Computed values

Formula & Space group & Case & Method & Remark & Result & experiment \\
\hline
orthorhombic Ga$_2$ZnLu$_9$ & Cmmm & - & DFT-r2SCAN & - & volume 25.2 Å³/atom & - \\
TiNi3SiGe & P-6m2 & at 2 GPa & vdW-DF2 & - & density of states within about 0.2 eV of the Fermi level 0.774 states/eV per atom & - \\
tetragonal CoIrOs$_4$Si$_2$ & P$\bar{4}$m2 & - & PET-OMat-S (machine-learned potential) & - & bulk modulus 297 GPa & - \\
monoclinic In$_2$C$_3$N$_6$ & C2/m & - & DFT-HSE06 & - & theoretical smallest direct gap 2.897 eV & - \\
tetragonal AlCdRh$_4$Sc$_2$ & P4/mmm & - & rSCAN & - & theoretical band gap 0.00 eV & - \\
tetragonal AlTlIr$_4$Mn$_2$ & P4/mmm & - & rVV10 & not the ground state; doubtful & magnetocrystalline anisotropy (positive for an easy axis) 0.251 meV/atom; magnetocrystalline anisotropy per volume (positive for an easy axis) 2.635 MJ/m³ & - \\
Co4NiCu3 & R-3m & - & DFT-PBEsol & - & net moment 0.86 μB/atom & - \\
RuO4 & C2/c & +2% biaxial strain in the (001) plane, other dimensions held & BEEF-vdW & - & mean electron mass 3.03 m_e & - \\
tetragonal Ni$_7$CoSi$_2$ & I4/mmm & - & DFT (LDA) & not the ground state; doubtful & density of states within about 0.2 eV of the Fermi level 0.927 states/eV per atom; spin polarisation near the Fermi level -54.50 % & - \\
rhombohedral HfAl$_2$BaO$_6$ & R$\bar{3}$ & - & mBEEF & - & volume 14.2 Å³/atom & - \\
BaSiO3 & P212121 & - & DFT-r2SCAN & - & longest distance from Ba to its first shell of neighbours 3.037 Å & - \\
cubic double perovskite TaCrSr$_2$O$_6$ & - & alternating spin-up and spin-down (111) planes & r²SCAN0 & - & largest spin moment on one atom 2.840 μB & - \\
orthorhombic PbCsBr$_3$ & - & uniaxial strain ∥ [010]: -0.8% & MGGAC & - & median energy of the optical transitions 7.143 eV & - \\
CePt2Al2 & P4/nmm & - & DFT-PBEsol & doubtful & density of states within about 0.2 eV of the Fermi level 1.373 states/eV per atom & - \\
rhombohedral Al$_4$Ni$_2$Mn & R$\bar{3}$m & - & PET-OMat-S (machine-learned potential) & - & volume 13.5 Å³/atom & - \\
monoclinic C$_5$H$_5$Cl$_3$Ti & P2$_1$/m & under 0.5 GPa & HSE06+D3(BJ) & - & volume 13.4 Å³/atom & C5H5Cl3Ti (P21/m) at ambient pressure: volume 14.71 Å³/atom (296 K, diffraction) \\
tetragonal NbTlNa$_2$O$_4$ & I$\bar{4}$2m & -1% isotropic strain within the (110) plane & DFT-PBEsol & - & hole mass (harmonic mean over directions) 1.912 m_e; energy relative to the unstrained cell 0.502 meV/atom; mean in-plane stress, positive in tension -0.421 GPa & - \\
orthorhombic Al$_2$NaLiSe$_4$ & Amm2 & - & M06-SX & - & theoretical band gap 3.04 eV & - \\
monoclinic Pt$_2$Mg$_2$Si$_3$ & C2/m & at the lattice parameters of Mg$_2$Ni$_2$Si$_3$ & DFT-r2SCAN & - & mean distance to the nearest neighbour 2.421 Å; mean distance from the Pt site to its 10 nearest neighbours 2.562 Å & - \\
tetragonal Pd$_3$Sc$_2$Y & P4/mmm & - & DFT-r2SCAN & - & volume 19.1 Å³/atom & - \\
rhombohedral VTi$_2$ScO$_6$ & R3 & ordering with R3 symmetry, 100% of pairs unlike & DFT-PBEsol & - & density of states within about 0.4 eV of the Fermi level 0.470 states/eV per atom; spin polarisation near the Fermi level -8.69 %; largest spin moment on one atom 1.874 μB & - \\
trigonal PdPt$_2$Se$_6$ & P$\bar{3}$1m & - & r²SCAN+D3(BJ) & - & volume 20.3 Å³/atom & - \\
rhombohedral Hg$_7$S$_2$Se$_2$Te$_3$ & R3m & - & Stillinger-Weber (force field) & without LO-TO splitting & top optical phonon 326 cm-1 & - \\
monoclinic Bi$_2$MgO$_6$ & C2/m & - & MACE-MPA-0 (machine-learned potential) & - & bulk modulus 90 GPa & - \\